First-principles data

AlP (aluminium phosphide) (No. 12); DFT (LDA); mean atomic volume 20.5 Å^3/atom
ordered TaAs0.25P0.75 (No. 5); PET-OMat-S (machine-learned potential); mean atomic volume 16.3 Å^3/atom
ordered Cd0.5Zn0.5AlGaO4 (No. 44); MACE-MPA-0 (machine-learned potential); mean atomic volume 10.8 Å^3/atom
KLaZr2O6 (No. 121); MS2; mean atomic volume 13.8 Å^3/atom
2H-tin(IV) sulfide; PBE+D3(BJ); mean atomic volume 22.5 Å^3/atom
CaLi2 (I4/mmm); MACE-MPA-0 (machine-learned potential); mean atomic volume 27.7 Å^3/atom; vs experiment: CaLi2 (Fd-3m): volume = 28.94 Å³/atom (diffraction)
Hf3ZrGa2 (Fmm2); DFT-r2SCAN; mean atomic volume 19.7 Å^3/atom
SiSSe (No. 156); CHGNet 0.3.0+D3(BJ) (machine-learned potential); mean atomic volume 19.2 Å^3/atom
Ge3SiC (No. 8); PET-OMat-S (machine-learned potential); mean atomic volume 17.8 Å^3/atom
CoZn (No. 187); DFT-PBEsol; mean atomic volume 11.6 Å^3/atom
ordered In0.5Ga0.5Te0.5Se0.25S0.25 (No. 8); rev-vdW-DF2; mean atomic volume 29.5 Å^3/atom
ordered Zr1.5Hf0.5CrN3 (No. 189); DFT-PBEsol; mean atomic volume 10.5 Å^3/atom
TiSi (titanium monosilicide) (No. 65); DFT-r2SCAN; mean atomic volume 14.4 Å^3/atom
Na2Li4MnCl8 (No. 139); r²SCAN+rVV10; mean atomic volume 19.6 Å^3/atom
KNaTaNbO6 (R3m); DFT-PBEsol; mean atomic volume 12.5 Å^3/atom
ordered MgSi0.5Ge0.5O3 (No. 8); MACE-MPA-0 (machine-learned potential); mean atomic volume 10.0 Å^3/atom